PbMg(110) surface (space group P4/mmm), d_slab = 13.1 Å by DFT-LDA => density of states N(E) averaged over approximately E_F ± 0.2 eV 0.438 states/eV per atom
ZnTl₂I₄ (space group P2₁) by PET-OMAD-S (machine-learned potential) => formation energy per atom -0.7 eV atom⁻¹
ThCr2Si2-type Pd₂BaAs₂(100) surface, d_slab = 6.7 Å by GGA-PBE => vacuum work function 3.7 eV
WC-type tantalum carbide(11-20) surface, d_slab = 6.1 Å by GGA-PBEsol => density of states N(E) averaged over approximately E_F ± 0.2 eV 0.450 states/eV per atom
zinc-blende gallium antimonide(110) surface, d_slab = 4.4 Å by HSE => valence band maximum below the vacuum level 5.3 eV [expt.: ionisation energy = 4.91 eV ((110) face)]
strontium hexaboride(110) surface (space group Pm-3m), d_slab = 8.9 Å by PBE+D3(BJ) (remark: doubtful: it includes the strain energy of another functional's geometry) => surface formation energy 3.2 J m⁻²
OsCaSrH₆ (space group F-43m), Re-on-Os substitution, substituted fraction x = 1/4 by GGA-PBEsol => net magnetic moment of the simulation cell (spin only) 0.999 Bohr magnetons, maximum atom-resolved spin moment 0.793 Bohr magnetons
ZnSnMg₆O₈ (space group C2/m), Al-on-Mg substitution (site 1 of 3), doped with 8.33% aluminum by GGA-PBE (remark: doubtful: the moment doesn't fit the electron count, so bands are partly filled on this k-mesh) => net magnetic moment of the simulation cell (spin only) 0.871 Bohr magnetons, maximum atom-resolved spin moment 0.198 Bohr magnetons
MoW₂Ta₂(010) surface (space group Cm), d_slab = 6.7 Å by WC => vacuum work function 4.8 eV
orthorhombic BaCl2 (space group Pnma) by GGA-PBEsol => unit-cell parameter a 7.773 Å, b lattice parameter 4.682 Å, lattice parameter c 9.359 Å, ρ 4.061 g/cm3, average nearest-neighbor distance ⟨d_NN⟩ 3.087 Å, shortest interatomic contact 3.036 Å [expt.: a = 7.878, b = 4.736, c = 9.436 Å (polycrystal, 295 K, X-ray diffraction, on the paper's own axes), density = 3.9 g/cm³ (given as relative density)]
ZnBeCaGe₂ (space group P4/nmm) by PET-MAD-S 1.6 (machine-learned potential) => formation energy per atom -0.3 eV atom⁻¹
ordered InTe₀.₅Se₀.₅ (space group Cm), 2D sheet, 1 layer thick by PET-OMat-S+D3(BJ) (machine-learned potential) => energy of cleavage 0.3 J m⁻²
AgLaO₂(11-20) surface (space group R-3m), d_slab = 5.8 Å by GGA-PBE => surface formation energy 0.7 J m⁻²
MoSTe (space group R3m), sheet, 2 layers by r2SCAN+rVV10 => theoretical band gap 0.0 eV
ordered W₀.₅Mo₀.₅Si₂ (space group Cmmm), neutral Si vacancy (next to 3 Mo, 5 Si and 2 W), supercell of 48 atoms by r²SCAN => density of states N(E) averaged over approximately E_F ± 0.4 eV 0.242 states/eV per atom
NbTiGe₂(010) surface (space group Cmmm), d_slab = 7.0 Å by GGA-PBEsol => average nearest-neighbor distance ⟨d_NN⟩ 2.607 Å, film thickness (nucleus to nucleus) 4.721 Å, shortest interatomic contact 2.594 Å